Computed values

[r²SCAN+rVV10] SrPdS2 (space group I41/amd): formation energy from the elements = -1.39 eV atom⁻¹
[DFT-r2SCAN] Cu3AuGaAl3O8 (space group R-3m): bulk modulus B0 = 185 GPa
[DFT-r2SCAN] Al3Nb2Sc (100) surface (space group Cmmm): E_surf = 1.65 J/m2
[DFT-HSE06] ThCu2Ba2S5 (space group C2/m): calculated VBM–CBM gap = 1.74 eV; vs experiment: band gap = 1.86 eV (single crystal, single-crystal optical measurement)
[DFT-r2SCAN] Sn4AuRh (101) surface (space group P4/mmm): E_surf = 0.53 J/m2
[r²SCAN+rVV10] Cs2CuGaAs2 (space group Ibam): magnetic moment per atom = 0.00 μB per atom
[r²SCAN+rVV10] AgCl (space group Cmcm), (010) surface (remark: about 0.5 eV more on a face of like energy; the crystal distorts in a learned potential): ionisation energy I at the semilocal level = 6.85 eV, E_vac − E_CBM (semilocal DFT) = 5.33 eV; vs experiment: AgCl (Fm-3m): ionisation energy = 6 eV (photoemission threshold), electron affinity = 3 eV
[DFT-r2SCAN] ThAl2SrO6 (space group P4/mmm): r2SCAN-calculated ε_inf = 4.15
[DFT-r2SCAN] AlFeCo2 (space group P4/mmm): G = 121 GPa, Young's modulus = 302 GPa
[DFT-r2SCAN] Pt19OsNi16Co4 (space group I-4): largest local moment = 2.25 Bohr magnetons, volume magnetization μ0M = 0.70 T, magnitude of the spin polarization at the Fermi level = 53 %, energy by which FM order is favored over the best competing order = 46 meV per magnetic atom
[DFT-r2SCAN] NbZrSrBaO6 (space group R-3): magnetic moment per atom = 0.00 μB per atom
[a calculation of effective masses (r²SCAN on HSE06's structure, without spin-orbit coupling)] lead-tin yellow type I (SnPb2O4) (space group P42/mbc): absolute CBM offset between spin channels = 0.00 eV, energy of the next band above the CBM at the same k-point, relative to the CBM = 0.29 eV, minimum splitting between the top two valence bands near the VBM = 0.00 eV, mh* along the lightest direction = 1.71 mₑ, hole effective mass in the heaviest direction = 2.52 mₑ, energy separation between the VBM and the opposite-spin valence band edge = 0.00 eV
[DFT-r2SCAN] Mg26O25 (space group R-3): magnetic moment per atom = 0.00 μB per atom
[r²SCAN+rVV10] Bi2Mg3O10H4 (space group Cm): cell volume per atom = 10.8 Å^3/atom
[DFT-r2SCAN] LuTa4Re3Os2 (space group R-3m), (11-20) surface: vacuum work function = 4.58 eV
[DFT-HSE06] Mo6LiNa3Se8 (space group P-1): calculated Eg (direct) = 1.97 eV, calculated energy gap including spin-orbit interaction = 1.77 eV